DFT results

[MACE-MPA-0 (machine-learned potential)] YScB4 (Immm): vt (polycrystal) = 5.781 km s⁻¹, Debye temperature ΘD from the average sound velocity = 854.5 K
[MACE-MPA-0 (machine-learned potential)] C49-titanium disilicide: formation energy per atom = -0.57 eV per atom [experiment: TiSi2 (Fddd): formation enthalpy -170 kJ/mol (give or take 0.029, by high-temperature calorimetry)]
[r²SCAN] tungsten carbide (WC), (11-20) slab, ≈9-Å-thick layer: electron work function = 4.53 eV
[HSE06+D3(BJ)] 3C-silicon carbide(110) slab (F-43m, no. 216), H-capped slab of thickness 6.2 Å: theoretical lowest direct bandgap = 3.441 eV [experiment: bulk SiC (cubic, F-43m): smallest direct gap 6.0 eV (300 K)]
[PBE] HfO2 (P42/nmc), neutral Hf vacancy, 24-atom cell: total spin moment per cell = 4 Bohr magnetons, largest on-site spin moment = 0.568 Bohr magnetons
[MACE-MPA-0 (machine-learned potential)] ilmenite lithium niobate(0001) slab, 13.9 Å thin film: specific surface energy = 0.36 J m-2
[LDA] Co (Fm-3m): D(E) averaged from about 0.2 eV below to about 0.2 eV above EF = 1.148 states/eV per atom, average Fermi velocity = 3.712 10⁵ m/s, spin polarization P close to the Fermi level = -67.18 %, largest on-site spin moment = 1.622 Bohr magnetons [experiment: Co (cubic close-packed (fcc), nanocrystalline, Fm-3m): ordered moment 1.8 μB (film, 21.6 nm, for Co, 300 K, SQUID magnetometry)]
[PBE] Sn3Si11C2 (Cm): formation energy per atom = 0.35 eV per atom
[r²SCAN] rhombohedral S2Sb2SnTe2(10-11) slab (R-3m, no. 166), 10.6 Å thin film: specific surface energy = 0.08 J m-2
[PBE] monoclinic NiRuSi4(100) slab (C2/m, no. 12), 6.3 Å thin film: D(E) averaged from about 0.2 eV below to about 0.2 eV above EF = 0.458 states/eV per atom
[PBEsol+D3(BJ)] β-Si3N4 (P63/m), (0001) surface, 4.4 Å film: electron affinity (EA) = 4.61 eV [experiment: Si3N4 (amorphous): electron affinity 2.1 eV]
[PBEsol] tetragonal Ge2Mn2Th(100) slab (I4/mmm, no. 139), 4.0 Å thin film: ⟨dNN⟩ = 2.495 angstrom, height difference between the highest and lowest nuclei in the film = 2.737 angstrom, closest atom–atom distance = 2.396 angstrom
[r²SCAN] monoclinic CoFe2Mn2NiPt2 (C2/m, no. 12): theoretical band-gap energy = 0.00 eV
[PBE+D4] In2Ga4P3Sb3 (Pmm2), neutral O interstitial, 24-atom cell, from the pure elements (remark: doubtful: it includes the strain energy of another functional's geometry): formation energy E_f = -1.62 eV
[HSE06] CdI2-type magnesium bromide, S incorporated on the Br sublattice (S_Br), -0.5% biaxial strain in the (0001) plane, 1/18 doping: theoretical largest gap near EF = 3.562 eV, theoretical ε(lowest unoccupied) − ε(highest occupied) = 1.961 eV, total spin moment per cell = 1 Bohr magnetons, largest on-site spin moment = 0.495 Bohr magnetons [experiment: undoped MgBr2 (P-3m1): band gap 8.2 eV]
[r²SCAN] NbWSe4, sheet: a-axis lattice constant = 3.406 angstrom, cell parameter along the b axis = 5.894 angstrom, ⟨dNN⟩ = 2.549 angstrom, thickness d from the bottommost to the topmost atom = 3.383 angstrom, mean W–neighbor distance (6 nearest neighbors) = 2.551 angstrom
[LDA] monoclinic C5Ge3Si7Sn (Cm, no. 8): B0 = 132 GPa
[r²SCAN] hexagonal Li3P (P63/mmc), Zn substituting for Li (9-fold site), under +2% of biaxial strain in the (0001) plane, 1 in 54 (remark: doubtful): total spin moment per cell = 0.250 Bohr magnetons, largest on-site spin moment = 0.015 Bohr magnetons
[LDA] δ-Pd2Al3 (P-3m1), (0001) surface, 20.9 Å film (remark: doubtful: it includes the strain energy of another functional's geometry): specific surface energy = 1.62 J m-2
[LDA] zinc-blende indium bismuthide(110) slab, 7.1 Å thin film: electron work function = 4.47 eV
[HSE06] WZ aluminum arsenide(10-10) slab, 3.5 Å thin film: theoretical band-gap energy = 3.33 eV [experiment: bulk AlAs (F-43m): band gap 2.16 eV]
[PBE+D4] monoclinic AsPSi2 (Cm, no. 8), free-standing 2D crystal, layer count 1 (remark: doubtful): electron affinity (EA) = 3.94 eV
[PBE+D3] trigonal GeSi3Sn2 (P3m1, no. 156) (remark: doubtful: it includes the strain energy of another functional's geometry): formation energy per atom = 0.15 eV per atom
[RPBE] tetragonal InN4Sc2Y(100) slab (I4/mmm, no. 139), 11.6 Å thin film (remark: doubtful: it includes the strain energy of another functional's geometry): specific surface energy = 0.75 J m-2